Formula  Space group  System  Theory  Result  experimental value
Mg4IrPdGe2  P-6m2  -  r2SCAN meta-GGA  nearest neighbours (Ir–Ge) 2.50 Å; nearest neighbours (Pd–Ge) 2.50 Å; nearest neighbours (Mg–Mg) 2.79 Å; nearest neighbours (Mg–Ir) 2.84 Å  -
Y4NiIn  F-43m  -  r2SCAN meta-GGA  permittivity at 633 nm (ε1) 4.1; permittivity at 633 nm (ε2) 20  -
YScBr3  C2/m  -  r2SCAN+rVV10  nearest neighbours (Sc–Br) 2.78 Å; nearest neighbours (Y–Br) 2.80 Å  -
Sc3HfZr2  Pmmn  -  r2SCAN meta-GGA  nearest neighbours (Sc–Zr) 3.11 Å; nearest neighbours (Sc–Hf) 3.13 Å  -
Cu2AsO4  I4_1/amd  -  r2SCAN+U  unscreened plasma energy of free electrons 1.99 eV; least unscreened plasma energy over polarisations 0.39 eV; lowest plasmon 1.23 eV; width of clear window above plasmon 1.08 eV; sunlight absorbed by an opaque piece 78 %; daylight through a 10 nm film 89 %  -
C16H14IN5  P2_1  -  r2SCAN+rVV10  nearest neighbours (H–N) 1.02 Å; nearest neighbours (C–H) 1.08 Å; nearest neighbours (N–N) 1.29 Å; nearest neighbours (C–N) 1.33 Å; nearest neighbours (C–C) 1.39 Å; nearest neighbours (C–I) 2.11 Å  -
cadmium chlorapatite (Cd5(PO4)3Cl)  -  -  r2SCAN meta-GGA  volume 13 Å³ per atom  volume 12.42 Å³/atom (diffraction)
Y2IrPd3Ge4  P-4m2  Ir-193 Mossbauer data  r2SCAN meta-GGA  isomer shift against Ir metal (Ir) -0.46 mm/s  -